DFT results

Within HSE06, In2O3 [Cmc21, no. 36] ((001) plane strained biaxially by +3%) is found to have a length of lattice vector a of 11.51 Å, a lattice parameter b of 6.432 Å, a lattice constant c of 5.472 Å, a crystal density of 4.553 g/cm³, an average distance from each atom to its closest neighbor of 2.012 Å and a minimum first-shell distance around O of 1.979 Å. When unstrained In2O3 (D5_3, Ia-3) is measured, the density is 7.179 g/cm³. AgSbS2 [Pnma] was studied in M06-SX, where its E_onset (α = 10 μm⁻¹) equals 2.715 eV, its reflectivity at 589 nm equals 29.79 %, its n at 589 nm equals 3.403, its Im(ñ) at 589 nm equals 0.000, its n at 193 nm equals 1.935 and its Im(ñ) at 193 nm equals 1.742. BaLa5S8 [I-4, no. 82] was studied in PBEsol, where its bulk elastic modulus equals 77 GPa. Within HSE06+D3(BJ), P [Pm-3m] is found to have an atomic volume of 13 Å³/atom. Experiment gives P (Cmce) a volume of 19.03 Å³/atom (293 K, diffraction). C10H14N4NiO10 [P-1, no. 2] (at p = 6 GPa) was studied in HSEsol, where its conduction-band effective mass equals 3.60 m0. Nb11Cr [Cmmm, no. 65] was studied in GFN1-xTB (tight binding), where its atomic volume equals 18 Å³/atom. Within PBEsol, TaRu2Al6 [Fmmm] is found to have a formation enthalpy of -0.3 eV/atom. Within LDA, ZnBeSeTe [P3m1, no. 156] is found to have an atomic volume of 22 Å³/atom. W3ReS8 [P-6m2, no. 187] (+1.5% equibiaxial strain in (0001), other strain components zero) was studied in r2SCAN+D3(BJ), where its average DOS within approximately ±0.4 eV of the Fermi level equals 0.286 states/eV per atom, its energy difference ΔE with respect to the unstrained lattice equals 5.474 meV/atom and its avg. in-plane stress (+ = tension) equals 3.429 GPa. Within MACE-MPA-0 (machine-learned potential), NbZr2N [Immm, no. 71] (remark: without LO-TO splitting) is found to have a highest optical phonon frequency at Γ of 537 1/cm. scheelite-type ScVO4 [I41/a] (-0.8% uniaxial strain along [110]) was studied in HSE06, where its atomic volume equals 10 Å³/atom. As measured, unstrained ScVO4 (I41/amd) has a volume of 11.72 Å³/atom (diffraction). LaPdSi2 [Cmcm, no. 63] ((001) plane strained biaxially by +0.75%) was studied in PBEsol, where its average DOS within approximately ±0.2 eV of the Fermi level equals 0.414 states/eV per atom, its energy difference ΔE with respect to the unstrained lattice equals 1.244 meV/atom and its avg. in-plane stress (+ = tension) equals 1.364 GPa.